DFT results

| Crystal | Symmetry | Theory | Result | experiment |
|---|---|---|---|---|
| beta-sodium thioantimonate | - | HSE | average volume per atom 23.4 Å³ per atom | Na3SbS4 (P-421c): volume = 23.39 Å³/atom (diffraction) |
| Th2PoTe | P4/mmm | PBEsol with the coupling to phonons | γ 4.89 mJ/(mol K²) | - |
| SnPb2F6 | Pmc2_1 | r²SCAN+rVV10 | average volume per atom 15.8 Å³ per atom | - |
| In2AuCa | Cmcm | r²SCAN | crystal density 8.19 g/cm3; D(E_F) 0.27 per eV per atom | - |